formula	symmetry	case	experiment	functional	remark	theoretical E<sub>g</sub> [eV]
Ge<sub>4</sub>H	-	two-dimensional (2D) nanosheet	-	optB88-vdW	-	0.31
monoclinic ScGa<sub>2</sub>Al<sub>3</sub>N<sub>6</sub>	#8	-	-	GGA-PBE	-	3.15
diamond (carbon)	-	(111) surface, H-terminated 16.4 Å slab	bulk C (diamond, Fd-3m): band gap = 5.5 eV	HSE	-	3.24
monoclinic Ge<sub>5</sub>Sn<sub>2</sub>C<sub>5</sub>	#6	-	-	GGA-PBEsol	-	0.00
orthorhombic WNbO<sub>4</sub>(010)	#65	t<sub>film</sub> = 7.0 Å	-	GGA-PBEsol	-	0.00
SnSSe	P63mc	sheet, 1 layer	SnSSe (alloy, P-3m1): band gap = 1.59 eV (nanostructure, diffuse reflectance)	rev-vdW-DF2	-	0.90
cuprite (copper(I) oxide)	-	(111) surface, t<sub>film</sub> = 7.5 Å	bulk Cu2O (cuprite, Pn-3m): band gap = 2.0 eV	GGA-PBE	-	0.57
trigonal InGaPSb(11-20)	#156	t<sub>film</sub> = 4.3 Å	-	PBE+D3(BJ)	-	1.45
orthorhombic Sr<sub>3</sub>As<sub>4</sub>(010)	#43	t<sub>film</sub> = 4.4 Å	-	HSE06@PBE	-	1.66
hexagonal gallium(II) telluride	#194	two-dimensional (2D) nanosheet, 3-layer stack	GaTe (P63/mmc): smallest direct gap = 1.45 eV (film, optical transmission)	PBE+D3(BJ)	-	0.52
Cd2Zn2SnGeO8	Pmm2	-	-	HSE	-	2.08
tetragonal Li<sub>3</sub>Cl<sub>2</sub>I(100)	#139	t<sub>film</sub> = 9.7 Å	-	HSE	doubtful: the cell's symmetry or starting geometry may have kept it from a lower structure	3.85
cubic cadmium(II) fluoride(111)	-	t<sub>film</sub> = 12.7 Å	bulk CdF2 (Fm-3m): optical gap = 8.0 eV (reflection spectroscopy)	HSE06@PBE	-	5.07
manganese antimonide (MnSb)	-	slab model of the (11-20) surface, thickness ~8 Å, Pt replacing the outermost Mn atoms	-	GGA-PBE	-	0.00
Ti3Cr2N5	C2/m	(100) surface, 17.0 Å film	-	GGA-PBEsol	-	0.00
trigonal Cs<sub>3</sub>Sn<sub>2</sub>PbBr<sub>9</sub>	#164	-	-	HSE	-	1.10
orthorhombic ordered Mg<sub>0.25</sub>Zn<sub>0.75</sub>O	#38	-	Mg0.25Zn0.75O (alloy, P63mc): band gap = 3.83 eV (film, optical absorption)	GGA-PBE	-	1.26
Mg3SSeTe	Imm2	(100) surface, 4.3 Å film	-	HSE	doubtful: the cells may differ in a second way, such as a distortion that only some of them made, so their differences needn't come from the stated change	3.32
orthorhombic hafnium mononitride (HfN)	#71	-	HfN (Fm-3m): band gap = 0 eV (a metal, no gap)	SCAN	-	0.00
Sr<sub>3</sub>CaCd<sub>4</sub>Br<sub>16</sub>	-	two-dimensional (2D) nanosheet	-	HSE	-	4.45
MgCuP	Pnma	(100) surface, 12.9 Å film	-	GGA-PBEsol	-	0.00
trigonal Cd<sub>6</sub>Te<sub>5</sub>Se(10-10)	#157	t<sub>film</sub> = 6.9 Å	-	GGA-PBE	-	1.66
copper (Cu)	-	slab model of the (0001) surface, thickness ~13 Å, Ir replacing the outermost Cu atoms	-	LDA	-	0.00
monoclinic GeWO<sub>5</sub>	#8	-	-	HSE06@PBE	-	4.02
rutile-type magnesium fluoride(001)	-	t<sub>film</sub> = 10.8 Å	bulk MgF2 (P42/mnm): optical gap = 11.8 eV (single crystal, approximate one-photon absorption edge)	GGA-PBEsol	-	6.04
rhombohedral Li<sub>2</sub>TaNbO<sub>6</sub>	#146	-	-	HSE06@PBE	-	5.46
WMoSe4	Pmma	sheet, 2 layers	Mo0.5W0.5Se2 (monolayer, P63/mmc): optical gap = 1.65 eV (monolayer, 12 K, photoluminescence)	HSE06@PBE	-	1.68
ilmenite-type MgSnO3	R-3	(0001) surface, 19.0 Å film	MgSnO3 (phase not stated): optical gap = 3.38 eV (film, direct allowed, spray-deposited from 1:1 Mg:Sn solution, annealed at 500 C, Tauc plot)	HSE06@PBE	-	4.33
zircon-type yttrium orthovanadate(110)	-	t<sub>film</sub> = 5.0 Å	bulk YVO4 (I41/amd): optical gap = 4.0 eV (absorption edge, approximate)	WC	-	3.10
monoclinic ordered Ga<sub>0.25</sub>Al<sub>0.75</sub>P	#9	-	-	GGA-PBEsol	-	1.46
Si2CGe	R3m	(11-20) surface, 3.6 Å film	-	revPBE+D3(BJ)	-	0.87
monoclinic ScGaInN<sub>3</sub>	#6	-	-	HSE	-	1.75